Calculated properties

* monoclinic ordered Sr0.5Ca0.5PbTe0.5Se0.5S in No. 6: GW (G0W0@r²SCAN) calculated band-gap energy 2.4 eV
* Ni2Cu3Al3 in P-62m: hybrid DFT (HSE06) calculated band-gap energy 0.0 eV
* tetragonal MgMnCo2 in No. 123, -0.75% biaxial strain in the (001) plane: HSE03 (remark: doubtful: it relaxed to a cell whose proportions differ from the given one's by over 8%) calculated band-gap energy 0.0 eV
* 1:2 ordered perovskite Ba3CaTa2O9, +3% shear strain between [1-100] and [11-20]: DSH calculated band-gap energy 6.1 eV
* triclinic RbCdYBr5Cl in No. 1, +2% uniaxial strain along [001]: TASK calculated band-gap energy 5.1 eV
* Ca2CuO3 in Immm, +1% uniaxial strain along [001]: hybrid DFT (HSE06) calculated band-gap energy 0.0 eV; vs measured: unstrained Ca2CuO3 (Immm): band gap 1.7 eV (electron spectroscopy)
* monoclinic CaPb2I6 in No. 12: hybrid DFT (HSE06) calculated band-gap energy 3.3 eV
* cubic HfRuIrIn in No. 216: hybrid DFT (HSE06) calculated band-gap energy 0.0 eV
* monoclinic ordered Mg0.25Cd0.5Hg0.25Se0.25Te0.75 in No. 8: hybrid DFT (HSE06) calculated band-gap energy 1.2 eV
* hexagonal MgRh3B in No. 194: hybrid DFT (HSE06) calculated band-gap energy 0.0 eV
* trigonal ZrHfAlC in No. 164: BEEF-vdW calculated band-gap energy 0.0 eV
* tetragonal V4GaGe in No. 123, -2% biaxial strain in the (001) plane: DFT (r2SCAN) calculated band-gap energy 0.0 eV
* rhombohedral TlBiTe2 in No. 160: DFT (LDA) calculated band-gap energy 0.3 eV
* tetragonal HfTi2Au in No. 123: hybrid DFT (HSE06) calculated band-gap energy 0.0 eV
* hcp Mn: DFT (PBEsol) calculated band-gap energy 0.0 eV; vs measured: Mn (phase not stated): band gap 0 eV (a metal, no gap)
* zinc-blende ZnS in No. 216, -1% uniaxial strain along [001]: HISS calculated band-gap energy 3.9 eV; vs measured: unstrained ZnS (sphalerite, F-43m): band gap 3.6 eV
* TaNb2S2Se4 in P3m1: hybrid DFT (HSE06) calculated band-gap energy 0.0 eV
* monoclinic HfTa3Rh4 in No. 8, +1.6% biaxial strain in the (001) plane: hybrid DFT (HSE06) calculated band-gap energy 0.0 eV
* tetragonal CaRuNiGa2 in No. 119: AM05 calculated band-gap energy 0.0 eV
* rhombohedral Mg2NiCu3 in No. 166: hybrid DFT (HSE06) calculated band-gap energy 0.0 eV
* orthorhombic PbGe in No. 25: hybrid DFT (HSE06) calculated band-gap energy 0.0 eV
* trigonal CaBe5P4 in No. 164: hybrid DFT (HSE06) calculated band-gap energy 1.1 eV
* 1T-VSe2 in No. 164, +2% uniaxial strain along [0001], other dimensions held: HSE12s calculated band-gap energy 0.0 eV
* monoclinic K3PbSe3 in No. 12: hybrid DFT (HSE06) calculated band-gap energy 1.3 eV